DFT results

Task: estimate the MS2 result for a sheet of YScNb2Se12 (remark: doubtful: it includes the strain energy of another functional's geometry).
Answer: energy of mixing from YNbSe6 and ScNbSe6 as such sheets 1.569 meV/atom

Q: What does r2SCAN+D3(BJ) give for a neutral missing selenium atom in Hf3S5Se in P3m1 (relative to the pure elements, supercell of 36 atoms)?
A: The formation energy is 4.07 eV.

Task: estimate the PBE+D3(BJ) result for a sheet of Hf3ZrS4Se4 in P3m1 (1 layer).
Answer: mean distance to the nearest neighbour 2.586 Å, height between the outermost atoms 3.034 Å and lattice constant a 7.365 Å

Task: estimate the BLYP result for gupeiite (Fe3Si).
Answer: density of states within about 0.2 eV of the Fermi level 0.709 states/eV per atom, mean Fermi velocity 2.704 10⁵ m/s, spin polarisation near the Fermi level -12.84 % and largest spin moment on one atom 2.440 μB
In the lab, Fe3Si (Fm-3m) shows an ordered moment of 2.2 μB (for Fe).

Task: estimate the r2SCAN+D3(BJ) result for chalcopyrite CuGaSe2(110) (t_film = 7.9 Å).
Answer: ionization potential 5.31 eV

Task: estimate the DFT-LDA result for a neutral missing titanium atom in TiTaSi4 in F222 (36 atoms per supercell).
Answer: density of states within about 0.4 eV of the Fermi level 0.304 states/eV per atom

Task: estimate the DFT-LDA result for CdSn3O4 in Amm2.
Answer: density of states within about 0.2 eV of the Fermi level 0.068 states/eV per atom

Task: estimate the DFT (PBEsol) result for aluminum substituting for cobalt in FeCoPtNi in Pmmm (substitution level 1/8).
Answer: substitution energy -1.48 eV

Task: estimate the PBE+D3 result for ordered Mg0.5Zn0.5O(110) in P4/mmm (t_film = 8.5 Å).
Answer: ionization potential 4.48 eV

Q: What does DFT (PBEsol) give for α-Zr(11-20) in P63/mmc (t_film = 8.0 Å)?
A: The density of states within about 0.4 eV of the Fermi level is 1.394 states/eV per atom.

Task: estimate the HSE06@PBE result for a (110) film of InAs (around 9 angstroms thick, outermost arsenic swapped out for antimony).
Answer: ionization potential 4.74 eV

Q: What does DFT (PBE) give for L10 NiPt(110) (t_film = 15.4 Å)?
A: The surface energy is 2.02 J/m².

Q: What does r2SCAN meta-GGA give for AgB in P63/mmc?
A: The volume is 12.9 Å³ per atom.

Q: What does DFT (PBEsol) give for NaSr2O6Cl in Fm-3m?
A: The lattice constant a is 7.728 Å, the density is 4.745 g/cm³, the mean distance to the nearest neighbour is 1.941 Å and the mean distance from Sr to its 12 nearest neighbours is 2.744 Å.

Task: estimate the LAK result for Sn3SSe2(10-10) in P-3m1 (t_film = 10.8 Å) (remark: doubtful: it includes the strain energy of another functional's geometry).
Answer: surface energy 0.04 J/m²

Task: estimate the HSE06 hybrid DFT result for a sheet of 2H-SnS2 in P-3m1 (2L).
Answer: electron affinity 4.98 eV
Measurements on SnS2 (P-3m1) find an electron affinity of 4.2 eV.